Computed values

Co2GeSi [P21], (100) surface, 8.9 Å film by PBEsol => work function Φ 4.59 eV
Cu<sub>3</sub>Au, (111)-oriented film, about 11 Å thick, with silver in place of the outermost copper by r2SCAN => work function Φ 4.74 eV
Mo, (110)-oriented film, about 9 Å thick, with tungsten in place of the outermost molybdenum by rSCAN => work function Φ 4.96 eV
AuPtBa<sub>2</sub>As<sub>2</sub> [P-6m2, no. 187], (11-20) facet, thickness t = 8.8 Å by vdW-DF-cx => work function Φ 3.17 eV
LuSe, (110)-oriented film, about 10 Å thick, with scandium in place of the outermost lutetium by PBEsol => work function Φ 3.13 eV
WTa [Cmmm, no. 65], (100) facet, thickness t = 11.1 Å by LDA => work function Φ 4.31 eV
V<sub>2</sub>CP MAX phase, (11-20) facet, thickness t = 7.6 Å by WC => work function Φ 4.24 eV
AlInNSb [P3m1, no. 156], (11-20) facet, thickness t = 5.8 Å by optB88-vdW (remark: doubtful) => work function Φ 4.95 eV
FeNbSb half-Heusler, (110) facet, thickness t = 6.3 Å by r2SCAN (remark: doubtful) => work function Φ 4.13 eV
Nb<sub>2</sub>TaCN<sub>2</sub> [Imm2, no. 44], (010) facet, thickness t = 6.6 Å by PBEsol => work function Φ 3.27 eV
monoclinic CoGe [C2/m, no. 12], (110) facet, thickness t = 10.6 Å by PBEsol => work function Φ 4.79 eV
CoFe<sub>4</sub> [C2/m, no. 12], (100) facet, thickness t = 10.4 Å by r2SCAN (remark: doubtful) => work function Φ 4.55 eV
CuAgS<sub>2</sub> [P2<sub>1</sub>/c, no. 14], (010) facet, thickness t = 4.7 Å by PBE => work function Φ 5.95 eV
PtSeTe [P3m1], sheet, 2 layers by PBE+D3(BJ) (remark: doubtful) => work function Φ 4.04 eV
CdGeI<sub>6</sub> [P312, no. 149], 2D sheet, 4 ML by PBE+D3(BJ) (remark: doubtful) => work function Φ 5.98 eV
TiVO4 [Cmmm], (010) surface, 9.7 Å film by r2SCAN => work function Φ 5.37 eV
NiCo<sub>2</sub>Si<sub>6</sub> [P-3m1, no. 164], (10-10) facet, thickness t = 6.5 Å by LDA => work function Φ 5.08 eV
C [R-3m, no. 166], 2D sheet, 2 ML by LDA (remark: doubtful) => work function Φ 4.50 eV [measured: C (graphene, P63/mmc): work function = 4.34 eV (monolayer, film)]
WHfO<sub>4</sub> [Cmmm, no. 65], (010) facet, thickness t = 13.9 Å by PBE => work function Φ 3.61 eV
C54-TiSi<sub>2</sub>, (001) facet, thickness t = 4.3 Å by PBE => work function Φ 3.94 eV [measured: TiSi2 (Fddd): work function = 4 eV (approximate mid-value of reported values)]
NiAl, (001) film, about 10 Å thick (on the ordered crystal's own axes) by PBE => work function Φ 3.81 eV
HfSe<sub>2</sub>, substitutional P impurity at the Se site in a sheet, in-plane strain ε<sub>xx</sub> = ε<sub>yy</sub> = -0.8%, 4.17% P by PBEsol => work function Φ 5.93 eV
SnTiS<sub>2</sub>Se<sub>2</sub> [Cm, no. 8], 2D sheet, 3 ML by PBE+D3(BJ) (remark: doubtful) => work function Φ 5.87 eV
B2 MnV, (110) facet, thickness t = 4.1 Å by PBEsol (remark: doubtful) => work function Φ 4.61 eV
NbSe<sub>2</sub> [R-3m, no. 166], 2D sheet, 4 ML by LDA => work function Φ 5.24 eV [measured: NbSe2 (P63/mmc): work function = 5.9 eV]
Mo<sub>2</sub>AsP [Pmn2<sub>1</sub>, no. 31], (100) facet, thickness t = 6.6 Å by LDA => work function Φ 4.49 eV
Ni<sub>2</sub>Fe [I4/mmm, no. 139], (100) facet, thickness t = 6.3 Å by r2SCAN => work function Φ 4.22 eV
TaVRu2 [P4/mmm], (110) surface, 10.3 Å film by PBEsol => work function Φ 4.73 eV
ZnPdMg<sub>2</sub> [P4/mmm, no. 123], (110) facet, thickness t = 6.8 Å by PBEsol => work function Φ 4.08 eV
HfZr2CN2 [Immm], (001) surface, 19.6 Å film by r2SCAN+rVV10 => work function Φ 2.42 eV
Nb2AsP [Imm2], (010) surface, 8.5 Å film by WC => work function Φ 4.69 eV
Ti2Ga [P63/mmc], (10-10) surface, 15.5 Å film by vdW-DF-C09 => work function Φ 3.66 eV